crystal	symmetry	case	method	remark	result	lab value
C2H6S6	P21/c	-	MS1	-	theoretical band gap 1.06 eV	-
NbCoGe	Pnma	-	DFT-PBEsol	-	energy of formation -0.55 eV/atom	-
In2Se	C2/m	at 4 GPa	DFT-HSE06	-	theoretical band gap 0.00 eV	-
MnV₅B₈	C2, no. 5	-	DFT-HSE06	-	density of states within about 0.4 eV of the Fermi level 0.239 states/eV per atom; spin polarisation near the Fermi level -0.07 %; largest spin moment on one atom 3.019 μB	-
Cu₂CdSiTe₄	Aem2, no. 39	-	DFT-HSE06	-	theoretical band gap 1.23 eV	-
Ni₃Tl₂SeS	R3m, no. 160	-	DFT (LDA)	doubtful: it includes the strain energy of another functional's geometry	energy of formation -0.32 eV/atom	-
B2 RhFe	Pm-3m	-	DFT (LDA)	-	net moment 2.00 μB/atom	saturation moment per atom = 1.85 μB (CsCl-type, polycrystal, 52.0 at.% Rh; high-temperature ferromagnetic phase, extrapolated to 0 K, magnetization)
zinc-blende cadmium(II) selenide	F4̄3m, no. 216	-	GW (G₀W₀@PBEsol)	-	theoretical band gap 1.26 eV	band gap = 1.7 eV (zincblende, 300 K)
Co2PtNi	P4/mmm	-	SOGGA11	-	orbital moment of the most magnetic element 0.105 μB	-
MgZnAsH	R3̄m, no. 166	-	DFT-PBEsol	-	theoretical band gap 0.56 eV	-
Cs₂Pb₂AsP	R3m, no. 160	-	SevenNet-l3i5 (machine-learned potential)	-	energy of formation -0.35 eV/atom	-
B₇N₃P₃As	Imm2, no. 44	ε = +2.4% along [001], all other strain components zero	GFN1-xTB (tight binding)	-	theoretical band gap 1.74 eV	-
Zr₂PdCu	P4/mmm, no. 123	ε = +2% along [110], all other strain components zero	DFT-r2SCAN	-	mean distance to the nearest neighbour 2.843 Å; shortest distance from Pd to its first shell of neighbours 2.881 Å; longest distance from Pd to its first shell of neighbours 3.366 Å	-
MoRh₆Sn	P4/mmm, no. 123	+2% biaxial strain parallel to (001), zero out-of-plane strain	SevenNet-0 (machine-learned potential)	-	energy relative to the unstrained cell 18.34 meV/atom; mean in-plane stress, positive in tension 9.325 GPa	-
CuCr₅Se₈	F4̄3m, no. 216	+2.4% biaxial strain parallel to (001), zero out-of-plane strain	DFT-HSE06	-	net moment 1.07 μB/atom	-
IrAlO₄	I4₁md, no. 109	+1% strain applied along the [110] axis	DFT-PBEsol	-	density of states within about 0.4 eV of the Fermi level 0.341 states/eV per atom; energy relative to the unstrained cell 0.443 meV/atom; uniaxial stress, positive in tension 1.603 GPa	-
Mo₄Ru₅Al	P4/mmm, no. 123	[100]–[001] shear strain: +1.5%	DFT-r2SCAN	-	mean distance to the nearest neighbour 2.657 Å; shortest distance from Mo to its first shell of neighbours 2.657 Å; longest distance from Mo to its first shell of neighbours 2.826 Å	-
Nb (niobium metal)	Cccm, no. 66	-	r²SCAN+SOC	-	volume 18.5 Å³/atom	Nb (Im-3m): volume = 18.07 Å³/atom (diffraction)
half-Heusler TbPtBi	-	-	DFT-PBEsol	-	energy of formation -1.00 eV/atom	-
Ti₃VC₂N₂	R3̄m, no. 166	-	PET-OMAD-S (machine-learned potential)	-	energy of formation -1.38 eV/atom	-
hexagonal WC	P-6m2	-	DFT-PBEsol	-	density of states within about 0.2 eV of the Fermi level 0.147 states/eV per atom	-
Ga₄Al₃InAs₆Sb₂	Cm, no. 8	+2.4% strain applied along the [100] axis	DFT-HSE06	-	lattice constant a 14.67 Å; lattice constant b 8.218 Å; lattice constant c 8.282 Å; density 4.778 g/cm³; mean distance to the nearest neighbour 2.515 Å; shortest distance from Sb to its first shell of neighbours 2.594 Å	-
Ba₄BiTe₂Br	I4/mmm, no. 139	-	DFT-HSE06	-	theoretical band gap 1.12 eV	-
Ba₂Ca₂Cu₄BiSb₃	Cm, no. 8	-	DFT-PBEsol	-	density of states within about 0.4 eV of the Fermi level 0.177 states/eV per atom	-
Y3Ni2MnAl3	P-62m	-	vdW-DF-cx	-	net moment 0.33 μB/atom	-
Au₂CuAs	P4/mmm, no. 123	-	DFT-HSE06	doubtful	mean Fermi velocity 12.16 10⁵ m/s	-
Cs₂YScSe₄	P3̄m1, no. 164	+3.6% biaxial strain parallel to (112̄0), zero out-of-plane strain	DD-r²SCANH	-	theoretical smallest direct gap 3.403 eV	-
Zn₂LuSbO₆	C2/m, no. 12	-	DFT-PBEsol	-	volume 11.7 Å³/atom	-
InGaAl₈As₄Sb₆	Pm, no. 6	-	OFR2	doubtful: it includes the strain energy of another functional's geometry	energy of formation -0.29 eV/atom	-
Ru₂AgSn₄	R3̄m, no. 166	-	AM05	-	density of states within about 0.2 eV of the Fermi level 0.593 states/eV per atom	-
CrPt	Pmma, no. 51	-	DFT (LDA)	-	density of states within about 0.4 eV of the Fermi level 1.167 states/eV per atom; largest spin moment on one atom 2.316 μB	CrPt (CuAu (L1_0) type, P4/mmm): ordered moment = 2.24 μB (for Cr, 298 K, neutron diffraction)
TiPdPb	F4̄3m, no. 216	-	SCAN+rVV10	-	energy of formation -0.50 eV/atom	-